Calculated properties

Q: What does rev-vdW-DF2 give for CoYO₂S in Pmm2, no. 25 (external pressure of 4.5 GPa)?
A: The density of states within about 0.4 eV of the Fermi level is 0.484 states/eV per atom.

Task: estimate the PBEsol result for SnHfSe4 in Cmmm (remark: doubtful: it includes the strain energy of another functional's geometry).
Answer: formation energy -0.7 eV per atom

Task: estimate the PBEsol result for CdPbTe₂ in P4/mmm, no. 123.
Answer: volume 30 Å³ per atom

Task: estimate the LDA result for Ti₃W₄ZrSi₈ in Pm, no. 6 (remark: doubtful: it includes the strain energy of another functional's geometry).
Answer: formation energy -0.4 eV per atom

Task: estimate the PBEsol result for YLaTe₃ in P3m1, no. 156.
Answer: bulk modulus 44 GPa

Q: What does PBE give for Co₃Ti₃GeSi₂ in P-62m, no. 189?
A: The formation energy is -0.7 eV per atom.

Task: estimate the SCAN result for NbZrBaKO₆ in F-43m, no. 216 (ε_biax = +0.8% in the (001) plane) (remark: doubtful).
Answer: hole mass (harmonic mean over directions) 1.414 m_e

Task: estimate the LDA result for TiBi₂ZnO₆ in P4mm, no. 99 (remark: doubtful: it includes the strain energy of another functional's geometry).
Answer: formation energy -2.1 eV per atom

Q: What does PBE+U give for VAg₂MgF₇ in Imma, no. 74?
A: The formation energy is -2.7 eV per atom.

Q: What does HSE03 give for AlSc₂N₃ in R3, no. 146?
A: The calculated band gap is 2.7 eV.

Task: estimate the LDA result for ordered Sn₀.₇₅Si₀.₂₅C in P-43m, no. 215.
Answer: bulk modulus 163 GPa

Task: estimate the PBE result for SnCdSeTe in R3m, no. 160.
Answer: volume 28 Å³ per atom

Task: estimate the MACE-MPA-0 (machine-learned potential) result for Al₂Ga₃InN₆ in Cm, no. 8.
Answer: bulk modulus 163 GPa

Task: estimate the r2SCAN result for orthorhombic perovskite PbBaO₃ (relaxed from C2/m) (remark: doubtful: it includes the strain energy of another functional's geometry).
Answer: energy relative to the Pm-3m structure -20.24 meV/atom

Task: estimate the PBEsol result for Pt₂Ir₂GeSi₃ in Pm, no. 6 (+2% [100] uniaxial strain).
Answer: density of states within about 0.2 eV of the Fermi level 0.167 states/eV per atom, energy relative to the unstrained cell 5.594 meV/atom and uniaxial stress, positive in tension 5.973 GPa

Q: What does SCAN give for face-centered cubic Pd?
A: The volume is 15 Å³ per atom.
As measured, Pd (Fm-3m) has a volume of 14.75 Å³/atom (diffraction).

Q: What does PBE give for Ni₃Co₃Mn₂ in P-4m2, no. 115 (+2% [001] uniaxial strain)?
A: The volume is 11 Å³ per atom.

Q: What does PBE give for W₄Ta in C2/m, no. 12 (remark: doubtful: it includes the strain energy of another functional's geometry)?
A: The formation energy is -0.1 eV per atom.

Q: What does PET-OMat-S (machine-learned potential) give for NiCo₄Si₁₀ in I4/m, no. 87 (ε_biax = -2.25% in the (001) plane)?
A: The volume is 13 Å³ per atom.

Task: estimate the PBEsol result for AuK₅O₂I₂ in Pbam, no. 55.
Answer: volume 27 Å³ per atom
In experiments on AuK5O2I2 (Pbam), the volume is 27.84 Å³/atom (diffraction).

Q: What does SevenNet-0 (machine-learned potential) give for ordered RuGe₀.₂₅Si₀.₇₅ in R3, no. 146?
A: The bulk modulus is 46 GPa.

Task: estimate the PBE result for Ti2SiGe in Pmmm (+3% biaxial strain in the (001) plane).
Answer: volume 16 Å³ per atom

Q: What does PBE give for SnZrPb₂O₆ in P4/mmm, no. 123?
A: The lattice constant a is 4.161 Å, the lattice constant c is 8.236 Å, the density is 8.388 g/cm³ and the mean distance to the nearest neighbour is 2.231 Å.

Q: What does PBEsol give for rock-salt YSe?
A: The elastic constant C44 is 14.07 GPa, the melting point is 2285 K, the Poisson's ratio (Hill average) is 0.326, the longitudinal speed of sound in a polycrystal is 4.699 km/s, the transverse speed of sound in a polycrystal is 2.389 km/s and the elastic Debye temperature is 280.1 K.
As measured, YSe (Fm-3m) has a melting point of 2390 K (polycrystal, visual polythermal analysis).

Task: estimate the GLLB-SC result for Sc2GaAlO6 in P-6m2 (at 16 GPa).
Answer: electron effective mass 0.67 electron masses

Task: estimate the PBEsol result for a sheet of ordered Sn₀.₅Ge₀.₅Te (in-plane εxx = εyy = +4%).
Answer: mean distance to the nearest neighbour 2.783 Å, height between the outermost atoms 2.935 Å, shortest distance from Te to its first shell of neighbours 2.707 Å and longest distance from Te to its first shell of neighbours 3.379 Å

Task: estimate the PBE result for Ni₁₇Ca₅Ge₈ in Amm2, no. 38.
Answer: formation energy -0.4 eV per atom

Q: What does PBEsol give for AuCu7O4 in P2/m?
A: The formation energy is -0.4 eV per atom.

Task: estimate the PBEsol result for cubic TaBiBa₂O₆ in Fm-3m, no. 225 (ε_biax = +1% in the (110) plane).
Answer: calculated smallest direct gap 2.502 eV
As measured, TaBiBa2O6 (R-3) has a band gap of 3.2 eV (film, 40 nm, optical absorption).

Task: estimate the r2SCAN result for ZrTa₂HfSi₄ in Pmm2, no. 25 (ε_biax = +1% in the (001) plane).
Answer: volume 17 Å³ per atom

Task: estimate the rSCAN result for YCl₃ in P6₃/m, no. 176 (external pressure of 1 GPa).
Answer: electron effective mass 1.15 electron masses

Task: estimate the BLYP result for Pd₂PtVSi₄ in Pm, no. 6.
Answer: formation energy -0.3 eV per atom